Simulation summary

Al12W (space group Im-3, cubic), tantalum incorporated on the tungsten sublattice, on 1 of 4 sublattice sites by PBE => N(E) within ~0.4 eV of E_F 0.372 states/eV per atom
MgTe3 (space group P-421m, tetragonal), (100) face, thickness t = 3.9 Å by PBEsol => electron affinity 3.96 eV
hexagonal WO3 (space group P6/mmm), Ta substituting for W, 16.7% Ta by PBE => length of lattice vector a 7.503 Å, unit-cell edge length c 3.859 Å, mean dopant–neighbour distance over the 6 closest atoms 1.977 Å, change in cell volume per atom 1.542 %
cubic BaO3Zr (space group Pm-3m, cubic), neutral missing zirconium atom, 40-atom cell, μ_i = μ_i(pure element) by PBEsol => energy of formation 16.25 eV
MoO6Re (space group P4mm, tetragonal) by PBE => N(E) within ~0.4 eV of E_F 0.176 states/eV per atom
Cu2Ni (space group Fm-3m, cubic), (111) face, thickness t = 12.7 Å by LDA => electron work function 5.43 eV
ordered Sr0.5Ca0.5H2 (space group Pmc21, orthorhombic), (010) face, thickness t = 20.8 Å by PBEsol => ionization energy 3.87 eV
O5TaV (space group Pnma, orthorhombic), neutral missing oxygen atom (site 1 of 4), 28-atom supercell by r²SCAN => maximum host-atom displacement Δr_max 0.337 Å
ordered Si0.5Ge0.5 (space group Pmma, orthorhombic), neutral antisite silicon on the germanium sublattice, -1.2% biaxial strain in the (100) plane (cubic {110}), 32-atom supercell, Si-rich conditions by PBEsol => energy of formation 0.01 eV
zeta-Nb2O5, nitrogen incorporated on the oxygen sublattice (next to 1 Nb), on 1 of 20 sublattice sites by LDA => net μ_spin per cell 1 μB, maximum spin magnetic moment on a single atom 0.611 μB
TiMo (space group Cmmm) by LDA => N(E) within ~0.2 eV of E_F 1.217 states/eV per atom, mean carrier speed at the Fermi energy 4.425 10⁵ m/s
Al3As4In3PSb (space group Cm, monoclinic) by r²SCAN => B_0 65 GPa
BSb (space group F-43m, cubic) by PBEsol => mean atomic volume 17.8 A^3/atom
CaFI (space group P63/mmc) by LDA => calculated electronic band gap 3.64 eV
AlAs2Ga2P (space group Imm2, orthorhombic), (010) face, thickness t = 6.0 Å by HSE06@PBE => electron affinity 4.65 eV
CuLaOSe (space group P4/nmm, tetragonal) by r²SCAN => mean atomic volume 18.1 A^3/atom [observed: volume 18.19 Å³/atom (diffraction)]
HfTe2 (space group P-3m1, trigonal), two-dimensional crystal, 4 ML by LDA => N(E) within ~0.2 eV of E_F 0.306 states/eV per atom
NTi, (11-20) surface slab, around 7 Å in thickness by PBEsol => electron work function 3.90 eV
C2HfSi (space group R3m, rhombohedral), (11-20) face, thickness t = 8.3 Å by RPBE => electron affinity 2.86 eV
Pt3S2Se4 (space group P-3m1, trigonal), neutral antisite selenium on the platinum sublattice (next to 3 S and 3 Se), 36-atom cell, μ_i = μ_i(pure element) by PET-OMat-S (machine-learned potential) (remark: doubtful: it includes the strain energy of another functional's geometry) => energy of formation 2.17 eV
Cu2S4SnZn (space group I-4, tetragonal), neutral antisite zinc on the tin sublattice, 32-atom supercell by PBEsol => calculated largest eigenvalue gap in the neighborhood of the Fermi level 0.344 eV, calculated energy separation between the highest filled and lowest empty states 0.000 eV
CoFe, (110) surface slab, approx. thickness 10 Å, Mo instead of the outermost Fe by PBEsol => N(E) within ~0.2 eV of E_F 1.150 states/eV per atom, spin polarization around the Fermi energy -18.91 %, maximum spin magnetic moment on a single atom 2.711 μB
AsO4Ta (space group Pnna, orthorhombic) by HSE06 => calculated electronic band gap 4.22 eV
C3GeSi6Sn2 (space group Cm, monoclinic) by rSCAN (remark: doubtful: it includes the strain energy of another functional's geometry) => formation energy 0.37 eV/atom
CuS2Sc (space group P3m1, trigonal), (11-20) face, thickness t = 3.7 Å by HSEsol => ionization energy 6.08 eV
Hf4N3 (space group R3m, rhombohedral) by PBE => N(E) within ~0.2 eV of E_F 0.624 states/eV per atom
Sr2CN2Cl2 (space group C2/m), (100) surface, 14.3 Å film by PBEsol => surface energy γ 0.73 J/m²
HfSiTa (space group Amm2, orthorhombic) by PET-OMat-S (machine-learned potential) => B_0 155 GPa
α-quartz GeO2 (space group P3221) by r²SCAN => formation energy -1.76 eV/atom [observed: formation enthalpy -551 kJ/mol (hexagonal, 298 K)]
Si3TiV4 (space group I4/mcm, tetragonal), (101) face, thickness t = 8.5 Å by r²SCAN => N(E) within ~0.2 eV of E_F 0.724 states/eV per atom
Cd2ClP (space group R3m, rhombohedral), (11-20) face, thickness t = 4.3 Å by r²SCAN => calculated electronic band gap 2.26 eV
MoTaTiW (space group Cmm2, orthorhombic), (010) face, thickness t = 4.5 Å by LDA => surface energy γ 2.83 J/m²